NaAlTe2 (I4/mcm)
functional: B3LYP
cell volume per atom: 31.5 Å3/atom

Sr2Ag5ScS6 (C2/m)
functional: DFT (r2SCAN)
cell volume per atom: 21.5 Å3/atom

CaAuAs (P6_3/mmc)
functional: DFT (r2SCAN)
cell volume per atom: 22.4 Å3/atom

CaLaFeSnO6 (Pc)
functional: r2SCAN+U
cell volume per atom: 12.4 Å3/atom

orthorhombic PtSi (Pnma), no spin
functional: DFT (r2SCAN)
cell volume per atom: 15.1 Å3/atom
experiment: PtSi (Pnma): volume = 14.95 Å³/atom (diffraction)

AgHg2InSe4 (Cm)
functional: DFT (r2SCAN)
cell volume per atom: 28.8 Å3/atom

YIrGe (Pnma)
functional: DFT (r2SCAN)
cell volume per atom: 18.7 Å3/atom

Li11TiP5 (Cm)
functional: DFT (PBEsol)
cell volume per atom: 14.9 Å3/atom

Ge4Te3Se (P2/c)
functional: r2SCAN+rVV10
cell volume per atom: 25.9 Å3/atom

calcium tellurite (P2_1)
functional: r2SCAN+rVV10
cell volume per atom: 16.6 Å3/atom
experiment: volume = 17.48 Å³/atom (diffraction)

CaHgSi2P4 (I-4)
functional: DFT (r2SCAN)
cell volume per atom: 22.2 Å3/atom

Mg3Al2Se6 (R3)
functional: r2SCAN+rVV10
cell volume per atom: 26.1 Å3/atom